K6Mo2O9 in Fm-3m by HSE06 → calculated least direct gap 3.10 eV, calculated band gap with spin-orbit coupling 3.09 eV
Na2Y2B2TeO10 in P21/c by HSE06 → calculated least direct gap 5.07 eV
Ba11Ir4O24 in I41/a by HSE06 → calculated least direct gap 0.99 eV
BaCu₂Te₂ in No. 62 by HSE06 → calculated least direct gap 1.28 eV, calculated band gap with spin-orbit coupling 1.10 eV
CaSnN2 in R-3m by HSE06 → calculated least direct gap 2.90 eV [experiment: band gap 2.3 eV (UV-vis diffuse reflectance)]
AlSi₂C₂N in No. 156 by HSE06 → calculated least direct gap 2.09 eV
Cs₅AsS₄ in No. 36 by HSE06+D3 → calculated least direct gap 2.79 eV, calculated band gap with spin-orbit coupling 2.70 eV, density 3.96 g/cm³, energy above competing phases 75 meV/atom
BiGe₇O₁₅F in No. 1, no spin by HSE06 → calculated least direct gap 5.16 eV, density 3.89 g/cm³